DFT results

With AFQMC on the volume (with the RPA's size correction), we obtain for elpasolite GaKRb<sub>2</sub>F<sub>6</sub> [Fm-3m, cubic] a bulk modulus from auxiliary-field quantum Monte Carlo of 46.6 GPa, an AFQMC equilibrium volume of 16.85 Å³ per atom and a ΔV/V (AFQMC − DFT) of -0.8 %.
With AFQMC on the volume (with the RPA's size correction), we obtain for MgCdO2 [R-3m] a bulk modulus from auxiliary-field quantum Monte Carlo of 155.3 GPa, an AFQMC equilibrium volume of 11.15 Å³ per atom and a ΔV/V (AFQMC − DFT) of -0.3 %.
Calculations on Zr<sub>3</sub>GeO<sub>8</sub> [I-42m, tetragonal] with AFQMC on the volume (with the RPA's size correction) yield a bulk modulus from auxiliary-field quantum Monte Carlo of 221 GPa, an AFQMC equilibrium volume of 10.84 Å³ per atom and a ΔV/V (AFQMC − DFT) of -1.5 %. In the lab, it shows a volume of 10.91 Å³/atom (diffraction).
Calculations on hexagonal TiZnO<sub>3</sub> with AFQMC on the volume (with the RPA's size correction) yield a bulk modulus from auxiliary-field quantum Monte Carlo of 179.2 GPa, an AFQMC equilibrium volume of 10.34 Å³ per atom and a ΔV/V (AFQMC − DFT) of 0.4 %.
Calculations on CaIrO3-type Al<sub>2</sub>O<sub>3</sub> with AFQMC on the volume (with the RPA's size correction) yield a bulk modulus from auxiliary-field quantum Monte Carlo of 207 GPa, an AFQMC equilibrium volume of 8.22 Å³ per atom and a ΔV/V (AFQMC − DFT) of 0.6 %. Measurements on Al2O3 (R-3c) find a volume of 8.50 Å³/atom (diffraction). Measurements on Al2O3 (phase not stated) find a bulk modulus of 250 GPa (298 K, adiabatic).
Calculations on tetragonal SnSrO<sub>3</sub> with AFQMC on the volume (with the RPA's size correction) yield a bulk modulus from auxiliary-field quantum Monte Carlo of 165.4 GPa, an AFQMC equilibrium volume of 13.10 Å³ per atom and a ΔV/V (AFQMC − DFT) of -1.1 %. Measurements on SnSrO3 (Pnma) find a volume of 13.07 Å³/atom (diffraction).
With AFQMC on the volume (with the RPA's size correction), we obtain for Cs<sub>3</sub>OBr [Pm-3m, cubic] a bulk modulus from auxiliary-field quantum Monte Carlo of 16.8 GPa, an AFQMC equilibrium volume of 37.47 Å³ per atom and a ΔV/V (AFQMC − DFT) of -2.9 %.
With AFQMC on the volume (with the RPA's size correction and r2SCAN's curve), we obtain for CaY2Te2Se2 [P2/m] a bulk modulus from auxiliary-field quantum Monte Carlo of 40.5 GPa and an AFQMC equilibrium volume of 31.20 Å³ per atom.
With AFQMC on the volume (with the RPA's size correction), we obtain for elpasolite YNaRb<sub>2</sub>F<sub>6</sub> [Fm-3m, cubic] a bulk modulus from auxiliary-field quantum Monte Carlo of 38.5 GPa, an AFQMC equilibrium volume of 17.14 Å³ per atom and a ΔV/V (AFQMC − DFT) of -0.4 %. As measured, it has a volume of 17.59 Å³/atom (diffraction).
Calculations on BeCdGe<sub>2</sub>N<sub>4</sub> [I-4, tetragonal] with AFQMC on the volume (with the RPA's size correction) yield a bulk modulus from auxiliary-field quantum Monte Carlo of 184 GPa, an AFQMC equilibrium volume of 11.13 Å³ per atom and a ΔV/V (AFQMC − DFT) of 0.2 %.
Calculations on Al<sub>5</sub>As<sub>2</sub>PSe<sub>3</sub> [Pmm2, orthorhombic] with AFQMC on the volume (with the RPA's size correction) yield a bulk modulus from auxiliary-field quantum Monte Carlo of 55.2 GPa, an AFQMC equilibrium volume of 23.35 Å³ per atom and a ΔV/V (AFQMC − DFT) of -1.0 %.
Calculations on BaTiN2 [P4/nmm, no. 129] with AFQMC on the volume (with the RPA's size correction) yield a bulk modulus from auxiliary-field quantum Monte Carlo of 98.7 GPa, an AFQMC equilibrium volume of 15.91 Å³ per atom and a ΔV/V (AFQMC − DFT) of -0.3 %.